{"compound": "AgCo4MnSe6Te2", "space_group": "R3m, rhombohedral", "method": "r2SCAN meta-GGA", "crystallographic density D_x [g/cm3]": 6.708, "⟨d_NN⟩ [Å]": 2.429, "unit-cell parameter a [Å]": 7.420, "lattice parameter c [Å]": 17.56, "average distance d_avg from Se to the 4 nearest atoms [Å]": 2.434, "average distance d_avg from Te to the 4 nearest atoms [Å]": 2.576}
{"compound": "Br5HfITi", "space_group": "Cm, monoclinic", "method": "r²SCAN+D3(BJ)", "crystallographic density D_x [g/cm3]": 4.857, "⟨d_NN⟩ [Å]": 2.654, "average distance d_avg from Ti to the 7 nearest atoms [Å]": 2.764, "average distance d_avg from Hf to the 7 nearest atoms [Å]": 2.739}
{"compound": "K2SBrCl5", "space_group": "I4mm", "method": "HSE06 hybrid DFT", "crystallographic density D_x [g/cm3]": 2.463, "⟨d_NN⟩ [Å]": 2.590, "unit-cell parameter a [Å]": 7.044, "lattice parameter c [Å]": 9.985, "average distance between each Cl atom and its closest neighbour [Å]": 2.302, "average distance between each Br atom and its closest neighbour [Å]": 2.460}
{"compound": "IrNiPtRuSi4", "space_group": "Ima2, orthorhombic", "method": "r2SCAN meta-GGA", "crystallographic density D_x [g/cm3]": 10.42, "⟨d_NN⟩ [Å]": 2.391, "unit-cell parameter a [Å]": 7.035, "b-axis lattice constant [Å]": 5.935, "lattice parameter c [Å]": 10.07, "average distance d_avg from Ir to the 6 nearest atoms [Å]": 2.474}
{"compound": "Mg2Cd2TeSe3", "space_group": "C2", "method": "HSE06 hybrid DFT", "crystallographic density D_x [g/cm3]": 4.531, "⟨d_NN⟩ [Å]": 2.626, "unit-cell parameter a [Å]": 13.76, "b-axis lattice constant [Å]": 6.161, "lattice parameter c [Å]": 6.160, "lattice parameter β (conventional cell) [°]": 116.4}
{"compound": "AlGa7Ge4O20", "space_group": "P2, monoclinic", "method": "r2SCAN meta-GGA", "crystallographic density D_x [g/cm3]": 4.777, "⟨d_NN⟩ [Å]": 1.805, "unit-cell parameter a [Å]": 8.117, "b-axis lattice constant [Å]": 5.831, "lattice parameter c [Å]": 8.267, "lattice parameter β (conventional cell) [°]": 90.30}
{"compound": "ordered ZrSe0.25S0.75", "space_group": "C2, monoclinic", "method": "r2SCAN meta-GGA", "crystallographic density D_x [g/cm3]": 6.074, "⟨d_NN⟩ [Å]": 2.649, "unit-cell parameter a [Å]": 4.926, "b-axis lattice constant [Å]": 12.17, "lattice parameter c [Å]": 4.926, "lattice parameter β (conventional cell) [°]": 90.33}
{"compound": "As4Bi3SbSe4", "space_group": "Cm, monoclinic", "method": "r²SCAN+D3(BJ)", "crystallographic density D_x [g/cm3]": 6.902, "⟨d_NN⟩ [Å]": 2.642, "unit-cell parameter a [Å]": 20.88, "b-axis lattice constant [Å]": 5.639, "lattice parameter c [Å]": 5.789, "lattice parameter β (conventional cell) [°]": 105.6}
{"compound": "Ra2NaAg3Si2S8", "space_group": "P2", "method": "GGA-PBEsol", "crystallographic density D_x [g/cm3]": 4.969, "⟨d_NN⟩ [Å]": 2.387, "unit-cell parameter a [Å]": 6.740, "b-axis lattice constant [Å]": 8.128, "lattice parameter c [Å]": 6.779, "lattice parameter β (conventional cell) [°]": 90.08}
{"compound": "AlS", "space_group": "C2/m", "method": "r²SCAN+D3(BJ)", "crystallographic density D_x [g/cm3]": 2.255, "⟨d_NN⟩ [Å]": 2.299, "unit-cell parameter a [Å]": 15.93, "b-axis lattice constant [Å]": 3.592, "average distance d_avg from Al to the 4 nearest atoms [Å]": 2.370}
{"compound": "KNaPb4Rb2Sb4", "space_group": "Cm, monoclinic", "method": "GGA-PBEsol", "crystallographic density D_x [g/cm3]": 5.769, "⟨d_NN⟩ [Å]": 3.129, "unit-cell parameter a [Å]": 26.31, "b-axis lattice constant [Å]": 4.540, "lattice parameter c [Å]": 7.812, "lattice parameter β (conventional cell) [°]": 107.1}
{"compound": "AlAsGa3Sb3", "space_group": "Amm2, orthorhombic", "method": "r2SCAN meta-GGA", "crystallographic density D_x [g/cm3]": 5.095, "⟨d_NN⟩ [Å]": 2.573, "unit-cell parameter a [Å]": 4.274, "b-axis lattice constant [Å]": 8.543, "lattice parameter c [Å]": 12.07, "average distance d_avg from Sb to the 4 nearest atoms [Å]": 2.644}
{"compound": "Sb8Se5STe6", "space_group": "Cm", "method": "rev-vdW-DF2", "crystallographic density D_x [g/cm3]": 6.098, "⟨d_NN⟩ [Å]": 2.909, "unit-cell parameter a [Å]": 39.12, "b-axis lattice constant [Å]": 4.175, "lattice parameter c [Å]": 7.237, "lattice parameter β (conventional cell) [°]": 93.49}
{"compound": "Ag4S4SeTe", "space_group": "Cm, monoclinic", "method": "r2SCAN meta-GGA", "crystallographic density D_x [g/cm3]": 6.381, "⟨d_NN⟩ [Å]": 2.617, "unit-cell parameter a [Å]": 12.20, "b-axis lattice constant [Å]": 5.327, "lattice parameter c [Å]": 8.644, "lattice parameter β (conventional cell) [°]": 134.8}
{"compound": "AlGa3Ir2Zr2", "space_group": "Cm, monoclinic", "method": "r2SCAN meta-GGA", "crystallographic density D_x [g/cm3]": 9.981, "⟨d_NN⟩ [Å]": 2.591, "unit-cell parameter a [Å]": 9.735, "b-axis lattice constant [Å]": 4.208, "lattice parameter c [Å]": 6.523, "lattice parameter β (conventional cell) [°]": 90.33}
{"compound": "HfSb2VZr5", "space_group": "Amm2, orthorhombic", "method": "GGA-PBEsol", "crystallographic density D_x [g/cm3]": 8.170, "⟨d_NN⟩ [Å]": 2.822, "unit-cell parameter a [Å]": 3.670, "b-axis lattice constant [Å]": 13.40, "lattice parameter c [Å]": 7.679, "average distance d_avg from Zr to the 2 nearest atoms [Å]": 2.772}
{"compound": "Co6FeMnNi6", "space_group": "P-6, hexagonal", "method": "r2SCAN meta-GGA", "crystallographic density D_x [g/cm3]": 8.941, "⟨d_NN⟩ [Å]": 2.449, "unit-cell parameter a [Å]": 6.581, "lattice parameter c [Å]": 4.043, "average distance d_avg from Fe to the 12 nearest atoms [Å]": 2.481, "average distance d_avg from Mn to the 12 nearest atoms [Å]": 2.509}
{"compound": "Pb8Se3Te2S3", "space_group": "P2/m", "method": "r2SCAN meta-GGA", "crystallographic density D_x [g/cm3]": 7.800, "⟨d_NN⟩ [Å]": 3.056, "unit-cell parameter a [Å]": 8.760, "b-axis lattice constant [Å]": 6.236, "lattice parameter c [Å]": 9.785, "lattice parameter β (conventional cell) [°]": 116.5}
{"compound": "NiSiZr", "space_group": "Pnma, orthorhombic", "method": "r2SCAN meta-GGA", "crystallographic density D_x [g/cm3]": 6.634, "⟨d_NN⟩ [Å]": 2.470, "unit-cell parameter a [Å]": 6.468, "b-axis lattice constant [Å]": 3.800, "lattice parameter c [Å]": 7.251, "average distance d_avg from Ni to the 4 nearest atoms [Å]": 2.401, "measured": "a = 6.47, b = 3.815, c = 7.263 Å (quoted from experiment, on the paper's own axes)"}
{"compound": "HfTaCrN3", "space_group": "C2/m", "method": "GGA-PBEsol", "crystallographic density D_x [g/cm3]": 12.25, "⟨d_NN⟩ [Å]": 2.118, "unit-cell parameter a [Å]": 5.347, "b-axis lattice constant [Å]": 9.141, "lattice parameter c [Å]": 5.326, "lattice parameter β (conventional cell) [°]": 109.2}
{"compound": "Al7As6B2InN4", "space_group": "Pm, monoclinic", "method": "GGA-PBEsol", "crystallographic density D_x [g/cm3]": 4.419, "⟨d_NN⟩ [Å]": 2.043, "unit-cell parameter a [Å]": 5.724, "b-axis lattice constant [Å]": 3.259, "lattice parameter c [Å]": 16.75, "lattice parameter β (conventional cell) [°]": 92.12}
{"compound": "GeMo2Nb4Si3", "space_group": "Amm2, orthorhombic", "method": "r2SCAN meta-GGA", "crystallographic density D_x [g/cm3]": 7.696, "⟨d_NN⟩ [Å]": 2.526, "unit-cell parameter a [Å]": 3.547, "b-axis lattice constant [Å]": 9.363, "lattice parameter c [Å]": 9.361, "average distance d_avg from Si to the 9 nearest atoms [Å]": 2.601}
{"compound": "Cd6Se5Te", "space_group": "P1, triclinic", "method": "GGA-PBEsol", "crystallographic density D_x [g/cm3]": 6.430, "⟨d_NN⟩ [Å]": 2.666, "unit-cell parameter a [Å]": 4.280, "b-axis lattice constant [Å]": 7.345, "lattice parameter c [Å]": 10.70, "average distance d_avg from Te to the 4 nearest atoms [Å]": 2.806}
{"compound": "Co2GeSiW", "space_group": "Cmcm, orthorhombic", "method": "r2SCAN meta-GGA", "crystallographic density D_x [g/cm3]": 10.54, "⟨d_NN⟩ [Å]": 2.313, "unit-cell parameter a [Å]": 5.041, "b-axis lattice constant [Å]": 10.01, "lattice parameter c [Å]": 5.025, "average distance d_avg from Si to the 5 nearest atoms [Å]": 2.220}